C4H6O6 (P21): theory against experiment

Volume. Calculations give 8.27 Å³/atom with r2SCAN+rVV10. Measurements give 8.66 Å³/atom (100 K, diffraction).